Calculated properties

compound; symmetry; case; lab value; theory; calculated smallest direct gap [eV]
cubic SrZrO3; -; -; -; GW (G0W0 from LDA); 5.580
NaNbO3; R3m; -; NaNbO3 (Pbcm): smallest direct gap 4.45 eV (295 K, spectroscopic ellipsometry); DFT-r2SCAN; 3.871
Ta2O5; Pmmn; uniaxial [010] strain of -2.25%, laterally clamped; unstrained Ta2O5 (Amm2): band gap 4.0 eV (powder, diffuse reflectance); DFT-r2SCAN; 3.575
ZrO2; P42/nmc; under 3 GPa pressure; ZrO2 (tetragonal, P42/nmc): smallest direct gap 5.87 eV (film, nanostructure, 5 nm layers in Al2O3 nanolaminate, Al2O3 absorption subtracted, optical transmission and reflection); GW (G0W0 from PBE); 5.692
GeSe; -; sheet, +1.2% uniaxial strain along a shortest lattice vector; -; HSEsol; 1.221
CdZnSSe; P3m1; (11-20) plane strained biaxially by +3%, remaining dimensions unchanged; Cd0.5Zn0.5S0.5Se0.5 (wurtzite, P63mc): band gap 2.45 eV (film, 300 K, optical transmission); DFT (LDA); 0.448
Sr2NCl; R-3m; -1.5% biaxial strain in the (0001) plane; -; HSE06@PBE; 3.094
ZnIn2GeO6; I4/m; -; -; DFT-PBE; 0.470
TiSi2O6; C222; -; -; DFT-PBE; 4.101
CSi9; I-4; -; -; DFT-PBEsol; 0.985
ferroelectric NaNO2; -; -; optical gap 3.14 eV (293 K); PBE0; 5.319
BaSnZrTiO6; F-43m; -; -; DFT-HSE06; 3.770